Simulation summary

| crystal | symmetry | system | measured | theory | remark | result |
|---|---|---|---|---|---|---|
| Ba2HfPdO6 | Fm-3m | - | - | GGA-PBEsol | - | softest optical mode frequency at q = 0 (negative if unstable) 119.6 cm-1; Δn (ne − no) 0.000 |
| Ag3NaBr3I | P4/mmm, No. 123 | - | - | HSE | - | V/N 27 Å³/atom |
| tantalum digermanide | I4/mmm, No. 139 | - | - | rev-vdW-DF2 | - | E_form -0.2 eV atom⁻¹ |
| In2AsBi | I-42d | - | - | PET-MAD-S 1.6 (machine-learned potential) | - | modulus of rigidity (Hill average) 21.45 GPa; VRH-averaged elastic modulus E 55.43 GPa; elastic stiffness coefficient c11 61.94 GPa; elastic stiffness coefficient c12 34.85 GPa; elastic stiffness coefficient c13 35.39 GPa; elastic stiffness coefficient c33 64.20 GPa |
| LuCa2S3 | P-3m1, No. 164 | - | - | PET-OMat-S (machine-learned potential) | - | softest optical mode frequency at q = 0 (negative if unstable) 99.31 cm-1 |
| GaIn3As4 | Pmm2, No. 25 | - | GaIn3As4 (alloy, F-43m): band gap 0.57 eV (13 K, photoluminescence) | r2SCAN+SOC | doubtful: the gap is so narrow that the bands may be crossed or inverted | theoretical minimum direct band gap 0.086 eV |
| ZnCdSn3O8 | Cm | - | - | GGA-PBEsol | - | B0 123 GPa |
| Be2Ca3BaN4 | Amm2, No. 38 | - | - | PET-OMAD-S (machine-learned potential) | - | modulus of rigidity (Hill average) 30.61 GPa; VRH-averaged elastic modulus E 81.05 GPa; highest Γ-point phonon frequency of the simulation cell 1238 cm-1; mixing energy relative to Ba2BeN2 and Ca2BeN2 in the I4/mmm structure 96.56 meV/atom; Poisson's ratio (Voigt–Reuss–Hill average) 0.324; longitudinal sound velocity vl (polycrystalline) 5.812 km/s |
| AuAg2Pd6Mg3 | C2/m, No. 12 | +0.8% biaxial strain in the (001) plane | - | EAM (force field) | doubtful: it relaxed to a cell whose proportions differ from the given one's by over 8% | softest optical mode frequency at q = 0 (negative if unstable) 54.20 cm-1 |
| SnCu2MgSe4 | P-42m, No. 111 | - | - | GGA-PBEsol | - | B0 61 GPa |
| PtNi | P4/mmm, No. 123 | on the lattice of RuPt | unstrained Ni0.5Pt0.5 (alloy, Fm-3m): ordered moment 0.28 μB (for Ni, magnetic diffuse neutron scattering) | rSCAN | - | D(E) averaged from about 0.2 eV below to about 0.2 eV above EF 1.308 states/eV per atom; Fermi velocity averaged over the Fermi surface 3.504 10⁵ m/s; spin polarisation in the vicinity of the Fermi level -71.33 %; largest single-site spin moment (m_max) 0.971 μB |
| Sb2Se2Te | R3m, No. 160 | +1% uniaxial strain along [0001], other dimensions held | - | r2SCAN+D3(BJ) | - | theoretical band gap 0.6 eV |
| Os2Ca2Ge2C | C2/m, No. 12 | - | - | PET-OMAD-S (machine-learned potential) | - | softest optical mode frequency at q = 0 (negative if unstable) 103.0 cm-1 |
| Au2Ag2TeSe | Cmm2, No. 35 | - | - | vdW-DF3-opt1 | - | highest Γ-point phonon frequency of the simulation cell 217.7 cm-1 |
| In7PSb6 | I-4m2, No. 119 | - | - | PBEsol+D3 | doubtful: it includes the strain energy of another functional's geometry | E_form -0.1 eV atom⁻¹ |
| Pd2Ta | Immm, No. 71 | -1.5% biaxial strain in the (100) plane | - | vdW-DF-cx | - | D(E) averaged from about 0.2 eV below to about 0.2 eV above EF 0.576 states/eV per atom; Fermi velocity averaged over the Fermi surface 5.055 10⁵ m/s; E_strain 7.553 meV/atom; average in-plane stress (tensile positive) -5.045 GPa |
| ZrTi2Mg | P4mm, No. 99 | - | - | r²SCAN | - | E_form 0.0 eV atom⁻¹ |
| CaAlF6 | Fm-3m | - | - | GGA-PBEsol | - | Poisson's ratio (Voigt–Reuss–Hill average) 0.350 |
| CuAu4Si | P4/mmm, No. 123 | - | - | PET-OMat-S (machine-learned potential) | - | modulus of rigidity (Hill average) 8.17 GPa; VRH-averaged elastic modulus E 23.89 GPa; elastic stiffness coefficient c11 128.5 GPa; elastic stiffness coefficient c12 80.00 GPa; elastic stiffness coefficient c13 104.8 GPa; elastic stiffness coefficient c33 109.0 GPa |
| Li2HfCl6 | R-3 | -1% uniaxial strain along [11-20] | - | r2SCAN+rVV10 | - | V/N 22 Å³/atom |
| TaIrNi | P63/mmc | - | - | GGA-PBEsol | - | D(E) averaged from about 0.2 eV below to about 0.2 eV above EF 0.267 states/eV per atom; modulus of rigidity (Hill average) 109.3 GPa; VRH-averaged elastic modulus E 291.6 GPa; elastic stiffness coefficient c11 468.9 GPa; elastic stiffness coefficient c12 278.5 GPa; elastic stiffness coefficient c13 139.1 GPa |
| SnLaMg | I4/mmm, No. 139 | - | - | GGA-PBEsol | - | length of lattice vector a 4.529 angstrom; c-axis lattice parameter 16.34 angstrom; density 5.589 g/cm3; mean nearest-neighbour distance 3.157 angstrom |
| Hg2BeS3 | Imm2, No. 44 | - | - | GGA-PBEsol | - | V/N 21 Å³/atom |
| SnRuLu | P4/nmm, No. 129 | on the lattice of LaRuSn | - | HSE | - | D(E) averaged from about 0.2 eV below to about 0.2 eV above EF 0.595 states/eV per atom |
| B3 magnesium selenide | - | +2.4% biaxial strain in the (001) plane | unstrained MgSe (zinc blende, F-43m): band gap 4.05 eV (300 K) | M11-L | - | theoretical minimum direct band gap 3.305 eV |
| lithium tetrathiophosphate | P-43m, No. 215 | - | - | PET-OMAD-S (machine-learned potential) | - | V/N 19 Å³/atom |
| Heusler SnFe2Ti | - | +5.4% shear strain between [001] and [110] | - | WC | - | theoretical band gap 0.0 eV |
| PdAl2 | Fm-3m | +3.6% biaxial strain in the (001) plane, other dimensions held | - | r²SCAN | - | D(E) averaged from about 0.2 eV below to about 0.2 eV above EF 0.384 states/eV per atom; Fermi velocity averaged over the Fermi surface 10.79 10⁵ m/s; E_strain 33.47 meV/atom; average in-plane stress (tensile positive) 7.967 GPa |
| NbSnGe2 | Pmc21, No. 26 | - | - | r²SCAN | - | softest optical mode frequency at q = 0 (negative if unstable) 64.12 cm-1 |
| sphalerite (zinc monosulfide) | - | +3% shear strain between [110] and [001] | unstrained ZnS (sphalerite, F-43m): band gap 3.6 eV (at Γ) | HSE | - | theoretical minimum direct band gap 3.294 eV |
| silicon(IV) selenide | I-42d, No. 122 | +3.6% biaxial strain in the (001) plane | unstrained SiSe2 (Ibam): density 3.65 g/cm³ | r²SCAN | - | length of lattice vector a 6.098 angstrom; c-axis lattice parameter 8.816 angstrom; density 3.769 g/cm3; mean nearest-neighbour distance 2.293 angstrom; shortest Se–X distance (X in the first shell) 2.293 angstrom; longest Se–neighbour distance in the first coordination sphere 2.293 angstrom |
| ScYSe2 | P4/mmm, No. 123 | - | - | r2SCAN+rVV10 | - | theoretical band gap 0.0 eV |